First-principles data

According to TASK, CdNiC2O6 in R-3 (+2% biaxial strain in the (0001) plane) has a net spin moment of 0.20 μB/atom.
According to DFT (PBEsol), F6MoSr in C2/m (ε_biax = -0.75% in the (100) plane) has a net spin moment of 0.25 μB/atom.
According to LDA+SOC, Heusler Co2GaMn (uniaxial [110] strain of +1.6%) has a net spin moment of 1.02 μB/atom. Experimentally, unstrained Co2GaMn (cubic Heusler, Fm-3m) has a saturation moment per atom of 1 μB.
At the DFT (PBEsol) level, CoPd3 in Pm-3m shows a net spin moment of 0.78 μB/atom. As measured, CoPd3 (alloy, Fm-3m) has a saturation moment per atom of 0.85 μB (magnetic induction).
According to vdW-DF-cx, Cd2Fe3Si in R-3m has a net spin moment of 0.99 μB/atom.
At the r2SCAN+rVV10 level, MoTe4V in P-6m2 shows a net spin moment of 0.17 μB/atom.
According to r2SCAN meta-GGA, Co2FeZn in Fm-3m has a net spin moment of 1.38 μB/atom.
At the PBEsol+SOC level, Sr2RuHgO6 in C2/m shows a net spin moment of 0.20 μB/atom.
According to HSE06 hybrid DFT, B4CoCu3Pr2 in C222 has a net spin moment of 0.56 μB/atom.
According to DFT-LDA, Cl6CsMoNa in P312 has a net spin moment of 0.22 μB/atom.
According to r2SCAN meta-GGA, Fe2Pd3Zn in P4/mmm has a net spin moment of 1.18 μB/atom.
At the LAK level, Co2FeSi in Fm-3m shows a net spin moment of 1.50 μB/atom. Experimentally, it has a saturation moment per atom of 1.45 μB (polycrystal, 4.2 K, SQUID magnetometry).
At the PBEsol+SOC level, Fe2Ga3 in P-3m1 shows a net spin moment of 0.79 μB/atom.
According to PBEsol+SOC, F2Mn2OSe2Sr2 in I4/mmm has a net spin moment of 0.00 μB/atom.
At the r2SCAN meta-GGA level, CuPd5Ti2 in I4/mmm (-3.6% biaxial (001) strain at constant perpendicular cell length) (remark: doubtful: two programs disagree under PBEsol) shows a net spin moment of 0.14 μB/atom.
At the r2SCAN meta-GGA level, O4V2Zr in Imma (using the TiV2O4 cell parameters) shows a net spin moment of 0.00 μB/atom.
According to DFT (PBEsol), Mn3S2Te2Zn in Pm has a net spin moment of 0.00 μB/atom.
At the DFT-LDA level, NiS2 in Pa-3 (on the lattice of AgS2) shows a net spin moment of 0.00 μB/atom.
At the HSE06 hybrid DFT level, MnPbPd2 in Fm-3m (ε_biax = +1.2% in the (001) plane) shows a net spin moment of 1.17 μB/atom.
According to r2SCAN+rVV10, Ni3Ga in Pm-3m has a net spin moment of 0.23 μB/atom. As measured, Ni3Ga (Pm-3m) has a saturation moment per atom of 0.122 μB (doped with 1 at.% Fe; printed per Fe atom, magnetization).
At the DFT (PBEsol) level, FeGaLa2O6 in R-3 (remark: not the ground state) shows a net spin moment of 0.50 μB/atom.
At the DFT-LDA level, MgCo5 in P-62m shows a net spin moment of 1.16 μB/atom.
According to DFT (PBEsol), MnO6Pd2Pt in Cmmm (+1.5% biaxial (001) strain at constant perpendicular cell length) has a net spin moment of 0.34 μB/atom.
At the DFT (PBEsol) level, CrCuO2 in Cmcm (+3% axial strain along [100] at fixed cross-section) shows a net spin moment of 0.00 μB/atom.
According to WC, Ga2MnNi3 in P-3m1 has a net spin moment of 0.66 μB/atom.
According to PBEsol+SOC, CoCuGaSc in F-43m (using the ScIrCoGa cell parameters) has a net spin moment of 0.04 μB/atom.
At the HISS level, F6RhZn in R-3 (ε_biax = +1.6% in the (0001) plane) shows a net spin moment of 0.12 μB/atom.
At the PBEsol+SOC level, CoNi3 in Pm-3m (using the Ni3Sn cell parameters) shows a net spin moment of 0.98 μB/atom. In experiments on unstrained Co0.25Ni0.75 (alloy, fcc, Fm-3m), the saturation moment per atom is 0.876 μB (298 K).
At the HSE06 hybrid DFT level, BrCs2F5KMo in I4mm (+3% biaxial (001) strain at constant perpendicular cell length) shows a net spin moment of 0.30 μB/atom.
According to optB88-vdW, F6Tl2V in Fm-3m has a net spin moment of 0.11 μB/atom.
According to HSE06+D3(BJ), MoS2Se2V in P3m1 has a net spin moment of 0.17 μB/atom.
At the r2SCAN meta-GGA level, MoNiPtTi in Pmmm (using the VMoPtNi cell parameters) shows a net spin moment of 0.02 μB/atom.